## ZrGeO4 in Cmmm, -2.25% biaxial strain in the (010) plane
TPSS results
volume: 11 Å³/atom
measured: unstrained ZrGeO4 (I41/a): volume 10.41 Å³/atom (diffraction)

## SiGe in R-3m, #166, ε_biax = -1.5% in the (0001) plane
WC results
volume: 21 Å³/atom

## HfPt2Se5Te in P3m1, #156, (0001) plane strained biaxially by -2.4%, remaining dimensions unchanged
r²SCAN+D3(BJ) results
remark: without LO-TO splitting
highest zone-center phonon frequency: 237 cm-1

## ZnFeP2O7 in P1
PBEsol+SOC results
remark: doubtful: it includes the strain energy of another functional's geometry
energy of mixing from Fe2P2O7 and Zn2P2O7 in the C2/m structure: 6.071 meV/atom

## ZnGa2O4 spinel, uniaxial strain ε = -1% along [111]
r²SCAN results
volume: 10 Å³/atom

## Rh3Zn2In in P4/mmm
r²SCAN+D3(BJ) results
volume: 14 Å³/atom

## Mg2Zn2STe3 in Pmm2, #25, uniaxial strain ε = +1% along [100]
HSE results
calculated band gap: 2.1 eV

## PbCd2SSe2 in P3m1
rSCAN results
remark: doubtful: it includes the strain energy of another functional's geometry
formation energy: -0.7 eV/atom